Computed values

Task: estimate the DFT-r2SCAN result for cubic GeSb (space group Fm-3m) (+2% biaxial strain in the (001) plane) (remark: doubtful).
Answer: density of states at the Fermi level 0.486 states/eV per atom

Task: estimate the DFT (LDA) result for an atomically thin sheet of Ge2PBr (-1.2% uniaxial strain along a shortest lattice vector).
Answer: computed band gap 1.15 eV

Q: What does LAK give for t-ZrO2 (-0.8% biaxial strain in the (001) plane)?
A: The energy relative to the unstrained cell is 2.868 meV/atom and the mean in-plane stress, positive in tension is -4.528 GPa.

Task: estimate the DFT-PBE result for cubic MgZnIn4O8 (space group F-43m).
Answer: mean electron effective mass 0.21 m_e

Task: estimate the GW (G0W0 from PBE) result for LaYO3 (space group P-3m1).
Answer: computed smallest direct gap 5.860 eV

Q: What does DFT-PBE give for orthorhombic Ta3N5 (-3.6% biaxial strain in the (001) plane)?
A: The lattice constant a is 3.766 Å, the lattice constant b is 9.941 Å, the lattice constant c is 10.68 Å, the density is 10.19 g/cm³, the mean distance to the nearest neighbour is 1.964 Å and the shortest distance from N to its first shell of neighbours is 1.925 Å.
Measurements on Ta3N5 (Cmcm) find a = 3.886, b = 10.212, c = 10.262 Å (diffraction, on the paper's own axes). Measurements on unstrained Ta3N5 (Cmcm) find a density of 9.85 g/cm³.

Task: estimate the DFT (LDA) result for cubic ReO3 (+1% uniaxial strain along [001]) (remark: doubtful).
Answer: density of states within about 0.2 eV of the Fermi level 0.207 states/eV per atom

Q: What does DFT-PBEsol give for monoclinic Ti2SnO6 (space group C2)?
A: The density is 3.050 g/cm³, the mean distance to the nearest neighbour is 1.818 Å, the lattice constant a is 9.858 Å, the lattice constant b is 5.564 Å, the lattice constant c is 6.165 Å and the β of the conventional cell is 90.81 °.

Q: What does DFT-r2SCAN give for tetragonal V5B2Si (space group I4/mcm) (+2% uniaxial strain along [001], other dimensions held)?
A: The density of states within about 0.4 eV of the Fermi level is 0.436 states/eV per atom and the uniaxial stress, positive in tension is 8.186 GPa.

Task: estimate the DFT-PBE result for cristobalite-type BPO4 (space group I-4) (-2% biaxial strain in the (001) plane).
Answer: volume 10.7 Å³/atom
As measured, unstrained BPO4 (I-4) has a volume of 10.38 Å³/atom (diffraction).

Q: What does DFT-PBE give for trigonal Li2Ca2Mg2O5 (space group P-3m1)?
A: The computed band gap is 4.02 eV.

Q: What does TPSS give for rhombohedral ScZnInO4 (space group R3m)?
A: The computed smallest direct gap is 1.632 eV.

Q: What does DFT (LDA) give for monoclinic InGa3Al2N6 (space group Cm) (+1.5% biaxial strain in the (001) plane)?
A: The volume is 11.6 Å³/atom.

Q: What does optB88-vdW give for orthorhombic TiVO4 (space group Cmmm) (+1.5% uniaxial strain along [001])?
A: The density of states within about 0.2 eV of the Fermi level is 0.561 states/eV per atom, the spin polarisation near the Fermi level is 99.93 % and the largest spin moment on one atom is 0.948 μB.

Q: What does DFT-PBE give for TiSiC2 (space group P-4m2)?
A: The formation energy is -0.07 eV/atom.

Q: What does SevenNet-l3i5 (machine-learned potential) give for AlNb2Mo3Co7 (space group R3m)?
A: The formation energy is -0.18 eV/atom.